First-principles data

compound; symmetry; case; method; remark; result; experiment
CaTiH6; R-3m; -; HSE; -; computed band gap 1.09 eV; -
Pt₅Re; P6̄2m; -; PET-OMAD-S (machine-learned potential); -; "elastic constant C44 56.17 GPa; Poisson's ratio (Hill average) 0.369; longitudinal speed of sound in a polycrystal 4.264 km/s; transverse speed of sound in a polycrystal 1.941 km/s; elastic Debye temperature 265.1 K"; -
PbGaPt₁₀; Pmmm; -; r²SCAN; -; formation energy -0.16 eV/atom; -
La4Ni3PtO10; P-1; -; r²SCAN; -; volume 13.0 Å³/atom; -
InKCs₂Cl₄; Cm; -; GGA-PBEsol; -; "hole mass (harmonic mean over directions) 0.610 m_e; shear modulus (Hill average) 4.83 GPa; Young's modulus (Hill average) 12.77 GPa; Poisson's ratio (Hill average) 0.323; longitudinal speed of sound in a polycrystal 2.403 km/s"; -
GaCo₂Ir₂Mn₂Si; P4̄m2; +1.5% biaxial strain in (001), no Poisson relaxation; r²SCAN; -; "density of states within about 0.2 eV of the Fermi level 0.345 states/eV per atom; spin polarisation near the Fermi level 64.57 %; largest spin moment on one atom 3.521 μB"; -
ZnSnS₂; P3̄m1; -; WC; -; formation energy -0.44 eV/atom; -
Ba3Pb2Nb4O15; P3m1; -; SevenNet-0+D3(BJ) (machine-learned potential); -; lowest optical phonon at the zone centre (negative if imaginary) -99.79 cm⁻¹; -
B1 RbH; -; -; r²SCAN+rVV10; -; "Poisson's ratio (Hill average) 0.218; longitudinal speed of sound in a polycrystal 3.023 km/s; transverse speed of sound in a polycrystal 1.816 km/s; elastic Debye temperature 200.9 K"; -
Ti₂SiGeO₈; I4̄m2; -; HSE; -; formation energy -2.64 eV/atom; -
Zr₄SiN₅; R3̄m; -; r²SCAN; -; formation energy -1.46 eV/atom; -
B1 CdSe; -; -; MACE-MPA-0 (machine-learned potential); -; volume 23.7 Å³/atom; CdSe (P63mc): volume = 28.05 Å³/atom (diffraction)
Co₂B; I4/mcm; +1% [110] uniaxial strain; r²SCAN; -; "density of states within about 0.2 eV of the Fermi level 0.591 states/eV per atom; spin polarisation near the Fermi level -66.32 %; largest spin moment on one atom 1.473 μB"; unstrained Co2B (I4/mcm): ordered moment = 0.81 μB (single crystal, for Co, magnetometry)
NpTe; Pm3̄m; -; DFT-LDA; -; "density of states within about 0.2 eV of the Fermi level 3.393 states/eV per atom; mean Fermi velocity 1.148 10⁵ m/s; spin polarisation near the Fermi level 85.39 %; largest spin moment on one atom 3.941 μB"; -
kesterite Cu₂CdGeSe₄; -; using the MgCu₂GeSe₄ cell parameters; HSE; -; "onset of strong absorption (10 per μm) 2.163 eV; reflectance at 589 nm 27.45 %; refractive index at 589 nm 3.143; extinction coefficient at 589 nm 0.405; refractive index at 193 nm 2.544; extinction coefficient at 193 nm 1.578"; -
Ba7Ga3O2; Cmmm; -; SevenNet-l3i5 (machine-learned potential); -; bulk modulus 30 GPa; -
Mg₅CaSe₆; C2/m; +0.8% biaxial strain parallel to (100); PET-MAD-S 1.6 (machine-learned potential); -; volume 21.7 Å³/atom; -
AlPtCoRu; F4̄3m; -; HSE; doubtful: it includes the strain energy of another functional's geometry; formation energy -0.32 eV/atom; -
PbNa₂I₄; Imma; Imma site ordering, fraction of unlike pairs = 62%; r²SCAN; -; "hole mass (harmonic mean over directions) 0.450 m_e; energy relative to the Cmmm order 53.31 meV/atom"; -
NiFe₃Mn₄; I4/mmm; -; r²SCAN; -; magnetic moment 1.75 μB/atom; -
SnCuZr; Pnma; -; TM; -; formation energy -0.52 eV/atom; -
MoPtSe₄; C2/m; -; SCAN+rVV10; -; density of states within about 0.2 eV of the Fermi level 0.543 states/eV per atom; -
SnMnLi₂Se₄; I4̄; +3% biaxial strain parallel to (110); GGA-PBEsol; -; "largest spin moment on one atom 4.141 μB; energy relative to the unstrained cell 7.184 meV/atom; mean in-plane stress, positive in tension 1.609 GPa"; -
Au₂ScYGe₂; P3m1; -; GGA-PBEsol; -; volume 19.3 Å³/atom; -